[Boltzmann equation in PET-MAD, on a structure that the potential relaxed and DFT didn't] RuGa2 in Fddd, No. 70, temperature: 300, grain: 50: orientationally averaged κph at T = 300 K from the BTE with MLIP force constants = 6.25 W/m·K, maximum directional lattice thermal conductivity κ_lat at T = 300 K (BTE with MLIP force constants) = 7.89 W/m·K, lattice contribution to the thermal conductivity at 300 K, minimized over direction (Boltzmann equation, ML interatomic potential) = 5.05 W/m·K, κph anisotropy ratio (max/min, 300 K, MLFF + BTE) = 1.56, average lattice thermal conductivity without isotope scattering at 300 K from the Boltzmann transport equation with a machine-learned interatomic potential = 6.40 W/m·K, avg. phonon linewidth/frequency (300 K, BTE, ML potential) = 1.29 % [observed: thermal conductivity = 7 W/(m K) (polycrystal, 95% dense, 295 K, laser flash)]
[r2SCAN+U] ordered K0.5Na0.5NiO2 in P1, No. 1: largest site-resolved magnetic moment = 0.92 Bohr magnetons, Js = 0.00 T, ferromagnetic stabilization energy relative to the lowest competing magnetic order = -18 meV per magnetic atom
[r²SCAN] diboron trioxide (B2O3) in I213, No. 199: crystallographic density Dx = 0.53 g/cc, formation energy ΔEcp relative to the most competing phases = 38 meV per atom, atomization energy per atom = 6.69 eV/atom [observed: B2O3 (amorphous): density = 1812 kg/m³ (298 K); B2O3 (phase not stated): cohesive energy = 6.4943 eV per atom (single crystal, 0 K)]
[r2SCAN+rVV10] ZnHfTaN3 in R3m, No. 160: net spin moment = 0.0 μ_B/atom
[Boltzmann equation in r2SCAN+U] nickelic sulfate (Ni2(SO4)3) in R-3, No. 148 (remark: without scattering by spins): r2SCAN+U anisotropy ratio (max/min) of the lattice thermal conductivity at 300 K = 1.1, smallest eigenvalue of the κ_lat tensor (r2SCAN+U, T = 300 K) = 2.08 W/m·K, r2SCAN+U BTE lattice thermal conductivity κ_lat at 300 K, averaged over x, y and z = 2.28 W/m·K
[HSE06] 2H-copper aluminum dioxide: net spin moment = 0.0 μ_B/atom
[r²SCAN] PtTe5 in P21/m, No. 11: crystallographic density Dx = 6.92 g/cc, formation energy ΔEcp relative to the most competing phases = 90 meV per atom, atomization energy per atom = 2.96 eV/atom, density of states at the Fermi level = 0.26 per eV per atom
[r²SCAN] Cs2Si2O3Se2 in P-43m, temperature: 300: c-axis lattice thermal conductivity at 300 K from the Boltzmann transport equation with r2SCAN = 0.42 W/m·K
[HSE06] GaAl3N4 in Cm: calculated band gap = 4.9 eV [observed: Al0.75Ga0.25N (alloy, wurtzite, P63mc): band gap = 5.25 eV (film, 300 K, deep-UV photoluminescence)]
[r²SCAN] Zr2MoC3 in P63/mmc, No. 194: crystallographic density Dx = 7.28 g/cc, formation energy ΔEcp relative to the most competing phases = 1 meV per atom, atomization energy per atom = 7.36 eV/atom, density of states at the Fermi level = 0.02 per eV per atom
[r²SCAN] Zn3Be2S5 in P21, No. 4, (10-1) surface plane: ionisation energy = 6.7 eV
[GW (G0W0 from r2SCAN)] MgAlSiP3 in C2221, No. 20: calculated band gap = 2.4 eV
[HSE06] In2Ga2SnTe4 in C2, No. 5: calculated smallest direct gap = 1.35 eV
[r2SCAN+rVV10, for the best-conducting or the mean polarisation] K2AgAu in Pmma, No. 51 (remark: above a zero of ε1 at 0.35 eV that is too damped to count): lowest plasmon energy for the electric field along the most conductive direction or averaged over directions = 6.28 eV
[r2SCANh] NaMg6GaO8 in Fm-3m, No. 225: calculated band gap = 6.2 eV
[r2SCAN+rVV10 with independent particles and HSE06's gap, where absorption reaches 1 per μm] chalcopyrite AISe in I-42d, No. 122, gap: HSE06, wavelength: 1550, thickness: 500: photon energy at which the absorption coefficient reaches 1 μm⁻¹ = 1.03 eV
[r2SCAN+rVV10] InPb2Bi in P-6m2, No. 187, (10-14) surface plane: specific surface energy = 0.5 J/m^2
[HSE06] BaLaNb2O3N3 in R3, No. 146: calculated smallest direct gap = 2.00 eV, calculated Eg (with SOC) = 1.94 eV, crystallographic density Dx = 6.74 g/cc, formation energy ΔEcp relative to the most competing phases = 51 meV per atom
[HSE06] AlC2N in R3m, No. 160: net spin moment = 0.0 μ_B/atom
[r²SCAN] Ti3N2Se in P63/mmc, No. 194: crystallographic density Dx = 5.89 g/cc, formation energy ΔEcp relative to the most competing phases = 139 meV per atom, atomization energy per atom = 5.96 eV/atom, density of states at the Fermi level = 0.59 per eV per atom
[GGA-PBEsol] AcMg2In in Fm-3m, No. 225, (100) surface plane (remark: perhaps lowered by a distortion): specific surface energy = 0.7 J/m^2
[HSE06] Sr2MnWO6 in P21/c, No. 14: calculated band gap = 2.9 eV
[r²SCAN] Sc3Ni2Os4 in Cmcm: absolute ratio of negative- to positive-Grüneisen mode contributions to thermal expansion at 300 K, calculated with r²SCAN = 0.00 %, αV/3 at 300 K (r2SCAN, full QHA) = 7.5 ×10⁻⁶ K⁻¹, thermal expansion mismatch (r2SCAN mean αL over 300–1000 K vs. 8 × 10⁻⁶/K) = 0.4 ×10⁻⁶ K⁻¹
[r²SCAN] ordered Tl2Cd0.5Zn2.5Te4 in C2, No. 5: ΔHf = -0.5 eV/atom
[r²SCAN] YCCl in C2/m: reflectance contrast between polarisations at 555 nm = 78 points
[Boltzmann equation in r2SCAN, with Mg's mass set to 200] MgAu2O4 in C2/c, No. 15, temperature: 300, mass of: Mg, mass: 200.0: Tr(κph)/3 at T = 300 K from the phonon Boltzmann equation at the r2SCAN level, with one atomic species assigned a different mass = 3.74 W/m·K, lattice thermal conductivity along the most conductive direction at 300 K (BTE, r2SCAN, atomic mass of one element changed) = 4.32 W/m·K, κ_lat along the lowest-conductivity axis (T = 300 K, BTE, r²SCAN, mass of one atomic species changed) = 3.44 W/m·K, ratio of maximum to minimum directional lattice thermal conductivity at 300 K from the Boltzmann transport equation with r2SCAN and an altered atomic mass for one element = 1.26, isotopically pure average lattice thermal conductivity at 300 K (r2SCAN, BTE, one element's mass changed) = 3.78 W/m·K, r²SCAN BTE mode-averaged phonon linewidth normalized by frequency at 300 K with mass substitution on one element = 1.84 %
[r²SCAN] Cs2TiMo3O12 in P1, No. 1, (010) surface plane: specific surface energy = 0.1 J/m^2
[r2SCAN+U] BaSr2Y2Cu2PtO10 in Cm, No. 8: ΔHf = -2.5 eV/atom
[r²SCAN] rocksalt chromium(III) nitride in Fm-3m, No. 225: mean atomic volume = 9 Å3/atom [observed: volume = 8.92 Å³/atom (diffraction)]
[HSE06] HfTeO5 in C2/c: calculated smallest direct gap = 4.07 eV
[r2SCAN+rVV10] silver(I) phosphide (Ag3P) in I-43d, No. 220, spin polarisation off: ΔHf = 0.1 eV/atom
[PBE0] LuMgF5 in P21/c: calculated band gap = 10.0 eV